Computed values

According to LDA, Ge4SSeTe2 in Pm has a calculated smallest valence-to-conduction band gap at the same k-point of 0.564 eV.

At the r2SCAN+D3(BJ) level, cubic Na2Zn3Te4 in No. 215 shows a calculated smallest valence-to-conduction band gap at the same k-point of 1.623 eV.

According to HSEsol, Na2PtC2 in P-3m1 has a calculated smallest valence-to-conduction band gap at the same k-point of 0.855 eV.

At the AM05 level, tetragonal Pb2HfZrO6 in No. 123 (at 4 GPa) shows a calculated smallest valence-to-conduction band gap at the same k-point of 2.409 eV.

At the PBEsol level, a sheet of VPO3 (remark: doubtful) shows a calculated smallest valence-to-conduction band gap at the same k-point of 0.158 eV.

According to PBE, marcasite-type iron diselenide in No. 58 (+1.2% uniaxial strain along [010]) (remark: doubtful) has a calculated smallest valence-to-conduction band gap at the same k-point of 0.832 eV.

At the HSE06 level, tetragonal TiGeO4 in No. 113 (on the lattice of SnGeO4) shows a calculated smallest valence-to-conduction band gap at the same k-point of 2.875 eV.

According to HSE06@PBE, hexagonal In2GaAlO6 in No. 187 (+2% biaxial strain in the (11-20) plane) has a calculated smallest valence-to-conduction band gap at the same k-point of 3.551 eV.

At the PBE+D3(BJ) level, monoclinic CdPTe3 in No. 12 (-0.75% uniaxial strain along [100]) shows a calculated smallest valence-to-conduction band gap at the same k-point of 0.529 eV.

According to PBEsol+D3(BJ), trigonal Bi5SbSe2Te7 in No. 156 (+1% biaxial strain in the (0001) plane, other dimensions held) (remark: doubtful: the gap is so narrow that the bands may be crossed or inverted) has a calculated smallest valence-to-conduction band gap at the same k-point of 0.120 eV.

According to PBE0@PBE, AuSbP2O7 in C2 has a calculated smallest valence-to-conduction band gap at the same k-point of 4.717 eV.

According to HSE06, tetragonal Pb2HgCl6 in No. 139 has a calculated smallest valence-to-conduction band gap at the same k-point of 3.121 eV.

According to PBE0@PBE, orthorhombic Al3B5N8 in No. 25 (at 1.5 GPa) has a calculated smallest valence-to-conduction band gap at the same k-point of 4.963 eV.

According to PBEsol+D3, trigonal ordered Mg0.25Zn0.75O in No. 156 (+0.5% biaxial strain in the (0001) plane) has a calculated smallest valence-to-conduction band gap at the same k-point of 1.322 eV. As measured, Mg0.25Zn0.75O (alloy, wurtzite, P63mc) has a band gap of 3.8 eV (film, 300 K, optical absorption).

According to GW (G₀W₀@PBEsol), trigonal ordered Ga0.25Al0.75N in No. 156 (-1.5% biaxial strain in the (0001) plane) has a calculated smallest valence-to-conduction band gap at the same k-point of 4.893 eV. In the lab, Ga0.25Al0.75N (alloy, P63mc) shows a band gap of 5.2 eV (film, doped, 295 K, photoluminescence).

At the HSE06 level, orthorhombic barium titanate (at 6 GPa) shows a calculated smallest valence-to-conduction band gap at the same k-point of 3.888 eV. Experimentally, BaTiO3 (tetragonal, P4mm) at ambient pressure has a smallest direct gap of 3.13 eV (single crystal, 298 K, from k^2 extrapolation, optical absorption edge).

At the HSE06@PBE level, monoclinic In4Ga4SSe7 in No. 6 (-1.2% uniaxial strain along [010]) shows a calculated smallest valence-to-conduction band gap at the same k-point of 1.309 eV.

According to HSE03, monoclinic TaNbV2O10 in No. 6 (+2% uniaxial strain along [010]) has a calculated smallest valence-to-conduction band gap at the same k-point of 2.876 eV.

According to GFN1-xTB (tight binding), a two-dimensional crystal of ZrPtS4 (+0.8% uniaxial strain along a shortest lattice vector) has a calculated smallest valence-to-conduction band gap at the same k-point of 0.921 eV.

According to GW (G₀W₀@PBEsol), cubic TiPtSi in No. 216 (-2.4% biaxial strain in the (001) plane) has a calculated smallest valence-to-conduction band gap at the same k-point of 2.256 eV.

At the HSE06 level, wurtzite Si0.5Ge0.5 (-2.25% uniaxial strain along [1-100], other dimensions held) shows a calculated smallest valence-to-conduction band gap at the same k-point of 1.209 eV.

According to PBEsol, orthorhombic Pb3HfZr2O9 in No. 65 has a calculated smallest valence-to-conduction band gap at the same k-point of 2.330 eV.

According to HSE06@PBE, orthorhombic strontium hafnate (SrHfO3) in No. 63 (+1% uniaxial strain along [100]) has a calculated smallest valence-to-conduction band gap at the same k-point of 5.754 eV. In the lab, SrHfO3 (Pnma) shows a band gap of 6.1 eV (film, spectroscopic ellipsometry).

At the HSE06@PBE level, orthorhombic HfGe2SiO8 in No. 71 shows a calculated smallest valence-to-conduction band gap at the same k-point of 3.770 eV.